When MgNb [P21/m] is calculated with DFT (r2SCAN), the theoretical E_gap is 0.00 eV. We ran hybrid DFT (HSE06) on VSe [P63/mmc] and found that its theoretical E_gap is 2.65 eV. When Ga2SiO3 [Cmc21] is calculated with DFT (r2SCAN), the theoretical E_gap is 0.00 eV. When MgAl2SiC3 [Pnma] is calculated with hybrid DFT (HSE06), the theoretical E_gap is 2.92 eV. We ran hybrid DFT (HSE06) on Na15Sn4IO18F2 [P2] and found that its theoretical E_gap is 1.95 eV. When BiFeO3 [P63cm] is calculated with hybrid DFT (HSE06), the theoretical E_gap is 2.36 eV. When PBr5 [F-43m] is calculated with hybrid DFT (HSE06), the theoretical E_gap is 2.67 eV. We ran DFT (r2SCAN) on Ba8Mo8O23 [I4/mmm] and found that its theoretical E_gap is 0.00 eV. We ran DFT (r2SCAN) on Pd4Te [Fdd2] and found that its theoretical E_gap is 0.00 eV. We ran DFT (r2SCAN) on SrZnTe2 [P42/mmc] and found that its theoretical E_gap is 0.98 eV. We ran hybrid DFT (HSE06) on TbMnO3 [Pnma] (remark: 4f levels left out) and found that its theoretical E_gap is 2.71 eV. Experiment gives TbMnO3 (Pnma) a smallest direct gap of 1.7 eV (single crystal, 295 K, ellipsometry). When Ca2WAl [Imma] is calculated with DFT (r2SCAN), the theoretical E_gap is 0.00 eV. We ran r2SCAN+U on TiO2 [Fd-3m] (no spin) and found that its theoretical E_gap is 3.92 eV. In the lab, TiO2 (I41/amd) shows an optical gap of 3.2 eV (the edge, not the first allowed direct transition, at room temperature, by optical absorption). When anti-Ruddlesden-Popper Ba4Sb2O [I4/mmm] is calculated with hybrid DFT (HSE06), the theoretical E_gap is 1.19 eV. We ran DFT (r2SCAN) on Sr3CuNbN4 [P-1] (no spin) and found that its theoretical E_gap is 1.71 eV. We ran hybrid DFT (HSE06) on Mg5Te4S [R3m] and found that its theoretical E_gap is 2.73 eV. We ran GW (G₀W₀@HSE06) on CuAu-ordered InAlAs2 and found that its theoretical E_gap is 1.86 eV. We ran hybrid DFT (HSE06) on Ba2NiSeO6 [P63mc] and found that its theoretical E_gap is 3.73 eV. We ran DFT (r2SCAN) on Ta7C [P63/mmc] and found that its theoretical E_gap is 0.00 eV. We ran DFT (r2SCAN) on Li3Ca2SbO6 [C2/m] and found that its theoretical E_gap is 3.98 eV. When TlMnO3 [Pnma] is calculated with hybrid DFT (HSE06), the theoretical E_gap is 0.00 eV. We ran r2SCAN+rVV10 on RhVS4 [Pnma] and found that its theoretical E_gap is 0.15 eV. We ran r2SCAN+U on Li4Mn9Fe2GeO16 [P-4m2] and found that its theoretical E_gap is 1.14 eV. We ran r2SCAN+U on SrFe5OsO11 [P63mc] and found that its theoretical E_gap is 1.45 eV. When TiInC [Cmcm] is calculated with DFT (r2SCAN), the theoretical E_gap is 0.00 eV. We ran DFT (r2SCAN) on Sr2AlSbO5 [Pbcm] and found that its theoretical E_gap is 4.07 eV. We ran r2SCAN+rVV10 on Ta2V [Cmmm] and found that its theoretical E_gap is 0.00 eV. We ran DFT (r2SCAN) on TlInO3 [R-3] and found that its theoretical E_gap is 0.40 eV. We ran DFT (r2SCAN) on Y3Co6Al2 [Im-3m] and found that its theoretical E_gap is 0.00 eV. We ran hybrid DFT (HSE06) on CuBe4O5 [Imma] and found that its theoretical E_gap is 3.46 eV. We ran hybrid DFT (HSE06) on (ClO2F)2·HF [P1] and found that its theoretical E_gap is 4.84 eV. We ran DFT (r2SCAN) on perovskite BaZrS3 and found that its theoretical E_gap is 1.08 eV. Experiment gives BaZrS3 (Pnma) a band gap of 1.7 eV (distorted perovskite, powder, photoluminescence and diffuse reflectance).